Computed values

With HSE06+D3, we obtain for C4H12Si (space group Pnma) (8 GPa) an a-axis lattice constant of 11.54 angstrom, a unit cell dimension b of 6.901 angstrom, a c-axis lattice parameter of 5.574 angstrom, a calculated density of 1.321 g/cm3, an average distance from each atom to its closest neighbor of 1.127 angstrom and a min. C–1NN distance of 1.081 angstrom. Measurements on C4H12Si (Pnma) find a = 13.131, b = 8.198, c = 6.329 Å (single crystal, 100 K, single-crystal X-ray diffraction, on the paper's own axes).